Computed values

CN2Ta3 (Imm2), biaxial ε_∥ = +1%, (001) plane; PBEsol; lattice constant a: 5.878 Å; lattice constant b: 9.098 Å; lattice constant c: 5.221 Å; density: 13.87 g/cm³; mean distance to the nearest neighbour: 2.090 Å; shortest distance from C to its first shell of neighbours: 2.075 Å
GeSi3 (P2_1/m); PBEsol; lattice constant a: 6.385 Å; lattice constant b: 3.863 Å; lattice constant c: 6.690 Å; density: 3.158 g/cm³; mean distance to the nearest neighbour: 2.362 Å; β of the conventional cell: 90.02 °
yttrium tantalum oxide (YTaO4) (Cmmm), pressurized to 7.5 GPa; PBE; lattice constant a: 6.870 Å; lattice constant b: 7.046 Å; lattice constant c: 3.211 Å; density: 7.133 g/cm³; mean distance to the nearest neighbour: 2.019 Å; mean distance from the Ta site to its 6 nearest neighbours: 2.012 Å; vs observed: YTaO4 (phase not stated) at ambient pressure: density 7.5 g/cm³ (Nb-activated phosphor)
magnesium zinc oxide (MgZnO2) (C2/m); PBEsol; lattice constant a: 5.198 Å; lattice constant b: 8.995 Å; lattice constant c: 5.205 Å; density: 5.292 g/cm³; mean distance to the nearest neighbour: 2.104 Å; β of the conventional cell: 109.7 °
SSeSn4Te2 (P2/m), biaxial ε_∥ = -1.5%, (001) plane; PBE; lattice constant a: 7.412 Å; lattice constant b: 4.297 Å; lattice constant c: 7.650 Å; density: 6.064 g/cm³; mean distance to the nearest neighbour: 3.011 Å; shortest distance from Sn to its first shell of neighbours: 2.955 Å
Co-Pt-Cu compound CoPtCu (P3m1); PBEsol; lattice constant a: 2.639 Å; lattice constant c: 6.292 Å; density: 13.90 g/cm³; mean distance to the nearest neighbour: 2.531 Å; shortest distance from Pt to its first shell of neighbours: 2.609 Å; longest distance from Pt to its first shell of neighbours: 2.677 Å
zirconium tantalum carbide (ZrTa4C5) (R-3m); PBE; lattice constant a: 3.195 Å; lattice constant c: 39.18 Å; density: 12.59 g/cm³; mean distance to the nearest neighbour: 2.249 Å; shortest distance from Zr to its first shell of neighbours: 2.322 Å; longest distance from Zr to its first shell of neighbours: 2.322 Å
CoFe2O4 (Fd-3m); PBEsol; lattice constant a: 8.047 Å; density: 5.982 g/cm³; mean distance to the nearest neighbour: 1.903 Å; shortest distance from Co to its first shell of neighbours: 1.892 Å; longest distance from Co to its first shell of neighbours: 1.892 Å; vs observed: a = 8.39 Å (spinel), density 5.3 g/cm³ (spinel)
19H-SiC (P3m1); PBEsol; lattice constant a: 3.078 Å; lattice constant c: 47.84 Å; density: 3.223 g/cm³; mean distance to the nearest neighbour: 1.885 Å; shortest distance from Si to another atom: 1.883 Å; vs observed: a = 3.073, c = 47.75 Å (α, 19-layer); SiC (trigonal): density 3217 kg/m³ (293 K)
wurtzite AlN (P6_3mc), +1% axial strain in the [1-100] direction; PBEsol; lattice constant a: 3.135 Å; lattice constant c: 4.973 Å; density: 3.238 g/cm³; mean distance to the nearest neighbour: 1.894 Å; shortest distance from Al to its first shell of neighbours: 1.894 Å; longest distance from Al to its first shell of neighbours: 1.905 Å; vs observed: unstrained AlN (wurtzite, P63mc): a = 3.112 Å, density 3.26 g/cm³ (300 K)
BrPTi (P3m1), biaxial ε_∥ = -1.5%, (0001) plane; PBE+D3(BJ); lattice constant a: 3.438 Å; lattice constant c: 5.921 Å; density: 4.348 g/cm³; mean distance to the nearest neighbour: 2.472 Å; shortest distance from Ti to its first shell of neighbours: 2.373 Å; longest distance from Ti to its first shell of neighbours: 2.668 Å
W-Au-Al compound W2AuAl5 (P4/mmm); PBE; lattice constant a: 3.891 Å; lattice constant c: 8.283 Å; density: 9.264 g/cm³; mean distance to the nearest neighbour: 2.751 Å; shortest distance from Al to its first shell of neighbours: 2.751 Å; longest distance from Al to its first shell of neighbours: 2.871 Å
Nb6AlSb (Pm-3), +0.5% uniaxial strain along [111]; PBE; lattice constant a: 5.248 Å; density: 8.112 g/cm³; mean distance to the nearest neighbour: 2.659 Å; shortest distance from Sb to its first shell of neighbours: 2.945 Å; longest distance from Sb to its first shell of neighbours: 2.948 Å; mean transverse strain: -0.199 %
GeO6SiW (P2), pressurized to 9 GPa; rev-vdW-DF2; lattice constant a: 5.224 Å; lattice constant b: 4.151 Å; lattice constant c: 5.794 Å; density: 5.202 g/cm³; mean distance to the nearest neighbour: 1.677 Å; shortest distance from W to its first shell of neighbours: 1.746 Å
hafnium tantalum carbide (HfTa3C4) (C2/m), biaxial ε_∥ = +1%, (100) plane; r2SCAN; lattice constant a: 10.51 Å; lattice constant b: 3.216 Å; lattice constant c: 5.568 Å; density: 13.80 g/cm³; mean distance to the nearest neighbour: 2.245 Å; shortest distance from Ta to its first shell of neighbours: 2.233 Å
BiPbSbTe4 (I-4m2), pressurized to 4 GPa; r2SCAN; lattice constant a: 6.140 Å; lattice constant c: 12.25 Å; density: 7.539 g/cm³; mean distance to the nearest neighbour: 3.053 Å; shortest distance from Te to its first shell of neighbours: 3.029 Å; longest distance from Te to its first shell of neighbours: 3.095 Å
GeNa2O4Pb (P-3m1), pressurized to 4 GPa; LDA; lattice constant a: 3.264 Å; lattice constant c: 12.73 Å; density: 5.512 g/cm³; mean distance to the nearest neighbour: 2.102 Å; mean distance from the Na site to its 2 nearest neighbours: 2.089 Å
HO3PSn, two-dimensional structure, in-plane uniaxial ε = +0.75%, ⊥ shortest lattice translation; r2SCAN; lattice constant a: 4.608 Å; lattice constant b: 6.289 Å; height between the outermost atoms: 4.686 Å; shortest distance from Sn to its first shell of neighbours: 2.115 Å; longest distance from Sn to its first shell of neighbours: 2.168 Å; transverse strain in the plane: -0.052 %
C2SiZr (Cm), pressurized to 6 GPa; PBE; lattice constant a: 26.94 Å; lattice constant b: 3.213 Å; lattice constant c: 5.498 Å; density: 5.003 g/cm³; mean distance to the nearest neighbour: 1.979 Å; shortest distance from Si to its first shell of neighbours: 1.790 Å
Mn-Co-Fe compound MnCoFe2 (C2/m); PBEsol (remark: doubtful); lattice constant a: 8.123 Å; lattice constant b: 2.430 Å; lattice constant c: 4.236 Å; density: 9.092 g/cm³; mean distance to the nearest neighbour: 2.430 Å; β of the conventional cell: 99.76 °
copper zinc tin selenide (Cu2ZnSnSe4) (I-42m), -1% axial strain in the [001] direction; PBEsol; lattice constant a: 5.688 Å; lattice constant c: 11.22 Å; density: 5.739 g/cm³; mean distance to the nearest neighbour: 2.420 Å; shortest distance from Se to its first shell of neighbours: 2.385 Å; longest distance from Se to its first shell of neighbours: 2.590 Å; vs observed: unstrained Cu2ZnSnSe4 (stannite, I-42m): density 5.67 g/cm³ (298 K); unstrained Cu2ZnSnSe4 (I-42m): a = 5.692 Å (polycrystal, powder X-ray diffraction)
calcium nickel vanadium oxide (CaNiV3O8) (R-3m); PBE+U; lattice constant a: 5.910 Å; lattice constant c: 17.12 Å
fcc Li; PBEsol; lattice constant a: 4.335 Å; density: 0.566 g/cm³; mean distance to the nearest neighbour: 3.066 Å; vs observed: a = 4.41 Å (fcc, 77 K), density 0.5445 g/cm³ (ccp, 78 K)
wurtzite AlP, biaxial ε_∥ = +2%, (0001) plane; PBEsol; lattice constant a: 3.936 Å; lattice constant c: 6.272 Å; density: 2.287 g/cm³; mean distance to the nearest neighbour: 2.380 Å; shortest distance from P to its first shell of neighbours: 2.380 Å; longest distance from P to its first shell of neighbours: 2.395 Å; vs observed: unstrained AlP (sphalerite, F-43m): density 2.36 g/cm³ (X-ray density)
hafnium titanium nitride (Hf4Ti3N7) (R-3m), +3% axial strain in the [0001] direction; r2SCAN; lattice constant a: 3.104 Å; lattice constant c: 54.77 Å; density: 10.42 g/cm³; mean distance to the nearest neighbour: 2.204 Å; shortest distance from Hf to its first shell of neighbours: 2.230 Å; longest distance from Hf to its first shell of neighbours: 2.263 Å
VMoC2 (R-3m), at 9 GPa; PBE; lattice constant a: 2.992 Å; lattice constant c: 14.68 Å; density: 7.484 g/cm³; mean distance to the nearest neighbour: 2.100 Å; mean distance from the V site to its 6 nearest neighbours: 2.082 Å
Ni2GeSi (Pmn21); PBE; lattice constant a: 3.399 Å; lattice constant b: 5.326 Å; lattice constant c: 5.735 Å; density: 6.976 g/cm³; mean distance to the nearest neighbour: 2.322 Å
calcium copper oxide (CaCu2O2) (I4_1/amd), +0.8% axial strain in the [110] direction; r2SCAN; lattice constant a: 5.256 Å; lattice constant c: 9.529 Å; density: 5.026 g/cm³; mean distance to the nearest neighbour: 1.932 Å; shortest distance from Ca to its first shell of neighbours: 2.276 Å; longest distance from Ca to its first shell of neighbours: 2.276 Å
WV2MoO10, sheet; PBE; lattice constant a: 6.635 Å; mean distance to the nearest neighbour: 1.719 Å; height between the outermost atoms: 6.377 Å; shortest distance from W to its first shell of neighbours: 1.783 Å; longest distance from W to its first shell of neighbours: 1.783 Å
AsIn4N3 (Amm2), biaxial ε_∥ = +1%, (010) plane; PBE; lattice constant a: 3.746 Å; lattice constant b: 7.561 Å; lattice constant c: 10.91 Å; density: 6.194 g/cm³; mean distance to the nearest neighbour: 2.267 Å; shortest distance from As to its first shell of neighbours: 2.538 Å
barium zirconium titanium oxide (Ba3ZrTi2O9) (P4/mmm); PBEsol; lattice constant a: 4.057 Å; lattice constant c: 12.07 Å; density: 6.207 g/cm³; mean distance to the nearest neighbour: 2.156 Å; shortest distance from Ba to its first shell of neighbours: 2.807 Å; longest distance from Ba to its first shell of neighbours: 2.942 Å
sodium copper fluoride (NaCu3F7) (C2/c); PBE (remark: doubtful); lattice constant a: 12.31 Å; lattice constant b: 7.500 Å; lattice constant c: 7.035 Å; density: 4.091 g/cm³; mean distance to the nearest neighbour: 1.963 Å; β of the conventional cell: 119.9 °; vs observed: a = 12.124, b = 7.344, c = 6.924 Å (diffraction structure refinement, on the paper's own axes)